We ran DFT (PBEsol) on CeB4 (P4/mbm, #127) and found that its formation energy is -0.63 eV/atom.
Experimentally, Co2TiSn (Fm-3m) has a formation enthalpy of -154 kJ/mol (powder, 298 K, high-temperature direct synthesis calorimetry). We ran PBE0 on Heusler Co2TiSn (Fm-3m, #225) and found that its formation energy is -0.45 eV/atom.
As measured, ZrSi2 (Cmcm) has a formation enthalpy of -162 kJ/mol. We ran MACE-MPA-0 (a learned potential that was trained on PBE), at its own relaxed structure and not DFT's on ZrSi2 (Cmcm, #63) and found that its formation energy is -0.66 eV/atom.
When KCu3S2 (C2/m, #12) is calculated with DFT (PBEsol), the formation energy is -0.49 eV/atom.